## CuGaSeS in I212121
r²SCAN's bands fitted to HSE06's (with spin-orbit coupling) results
HSE06+SOC band gap of the bands used: 1.72 eV

## Ba2NI in R-3m
r²SCAN+rVV10 results
heat of formation: -1.31 eV atom⁻¹

## orthorhombic CaPdCd in Pnma
r²SCAN results
smallest principal value of the plasma frequency tensor: 4.52 eV
largest principal value of the plasma frequency tensor: 4.90 eV
root mean square Fermi velocity: 6.80 10⁵ m/s
resistivity scaling figure of merit ρ0 × λ: 16.0 10⁻¹⁶ Ω m²
minimum ρλ over the transport axes: 15.1 10⁻¹⁶ Ω m²
ρ0λ along the worst transport axis: 17.3 10⁻¹⁶ Ω m²

## zircon-type ErVO4
r²SCAN results
low-frequency dielectric constant: 11.1

## triclinic In9Ta4F24 in P-1, wavelength: 633, thickness: 10
r²SCAN+rVV10 results
a* value: -2
b* value: 2
CIELAB chroma: 3
solar-weighted absorptance of a planar surface: 60 %
T_vis (daylight, 10 nm thick film): 55 %
width of the energy window where the principal components of Re ε differ in sign: 0.12 eV

## Sb2S3 in P21/m
PBEsol, of the electrons alone, at long wavelengths results
optical refractive index: 3.741
birefringence magnitude: 0.702
measured: Sb2S3 (amorphous): refractive index = 2.943 (at 800 nm, ellipsometry); Sb2S3 (stibnite, Pnma): size of the birefringence = 0.22 (single crystal, at 656 nm, difference of two measured principal indices)

## Li6Ca2MgO6 in R-3
r²SCAN results
magnetization M: 0.00 Bohr magnetons per atom

## Pb3Hf2O7 in Fmm2
HSE results
calculated smallest direct band-gap energy Eg,dir: 3.57 eV
mass density: 9.73 g cm⁻³
E_hull (compound itself excluded from the hull): 89 meV atom⁻¹

## cubic LiBeSb in F-43m
r²SCAN+rVV10 results
mass density: 4.54 g cm⁻³
E_hull (compound itself excluded from the hull): -13 meV atom⁻¹
cohesive energy (E_coh): 3.11 eV atom⁻¹

## BaTi(AsO4)2 in C2/m
r²SCAN results
magnetization M: 0.00 Bohr magnetons per atom

## monoclinic Hf5Ti3Ge4O24 in C2
PBE0 results
heat of formation: -2.88 eV atom⁻¹

## hexagonal Lu2In in P63/mmc
r²SCAN results
calculated E_gap: 0.00 eV

## hexagonal Zr3Mo3SiP2 in P-62m
r²SCAN results
spin polarization of the current (negative for minority spin): 0.0 %
smallest principal value of the plasma frequency tensor: 2.02 eV
largest principal value of the plasma frequency tensor: 3.32 eV
resistivity scaling figure of merit ρ0 × λ: 21.8 10⁻¹⁶ Ω m²
minimum ρλ over the transport axes: 12.6 10⁻¹⁶ Ω m²
ρ0λ along the worst transport axis: 34.2 10⁻¹⁶ Ω m²

## trigonal Al2CF2 in P-3m1
the Bethe-Salpeter equation (on r²SCAN's bands) results
Bethe-Salpeter binding energy Eb of the first singlet exciton: 0.367 eV
singlet–triplet exchange splitting of the lowest exciton: 14.3 meV

## Li5NCl2 in R-3m
G0W0 with spin-orbit coupling results
calculated E_gap: 3.95 eV

## chalcopyrite-type CuFeSe2
r²SCAN results
cell volume per atom: 21.1 Å³/atom
measured: CuFeSe2 (P-42c): volume = 21.12 Å³/atom (diffraction)